Simulation summary

Crystal  Symmetry  Method  Remark  Result  experiment
NiGe(BO3)2  R-3  HSE06 (on a learned potential's structures, which DFT didn't relax again where its forces were small, with any size correction from that potential's own relaxations, and in HSE06's lattice)  -  migration barrier for O by vacancies along the easiest path, by HSE06 1.48 eV  -
YMn₂O₅  Pbam  r²SCAN+rVV10  -  bulk modulus 184 GPa  -
TaNbO₄  I4₁/a  HSE06  -  energy of formation -2.69 eV per atom  -
SrGa₂O₄  P2₁/c  r2SCAN  with most of the surface rearranged  elongation of the equilibrium shape 1.06; flatness of the equilibrium shape 1.15; share of the equilibrium shape on its main form of face 20 %; mean surface energy of the equilibrium shape 1.23 J/m²; formation energy of a 5 nm particle -2.321 eV per atom; sphericity of the equilibrium shape 0.95  -
MgAl2S4  Imma  r2SCAN  -  density 2.64 g/cm³; energy above competing phases 44 meV/atom; cohesive energy 4.31 eV/atom  -
KSnAs  P6₃mc  HSE06+D3  -  calculated least direct gap 1.17 eV; calculated band gap with spin-orbit coupling 1.12 eV; density 4.35 g/cm³; energy above competing phases -30 meV/atom  band gap 0.65 eV (powder, diffuse reflectance)
Cu₂ZnSnTe₂Se₂  C2  r2SCAN  -  density 5.83 g/cm³; energy above competing phases 35 meV/atom; cohesive energy 3.13 eV/atom  -
Ag₂CdGeSe₃S  Cm  HSE06+D3  -  net moment 0.00 μB per atom  -
Tl3TaSe4  I-43m  r²SCAN+rVV10  -  density 7.53 g/cm³; energy above competing phases -45 meV/atom; cohesive energy 3.93 eV/atom  -
MgGe₂O₅  P-1  HSE06  -  calculated band gap 4.72 eV  -
Cu₆ZnIn(001) surface  Pmm2  RPBE  relaxed again to a volume 8% larger than its try's  adsorption energy of H by RPBE -0.10 eV  -
RbCuPdSe₅  P2₁/m  the study of doping limits (r²SCAN+rVV10, against HSE06's band edges)  -  n-type doping limit below the conduction-band bottom 0.55 eV; p-type doping limit above the valence-band top 0.22 eV  -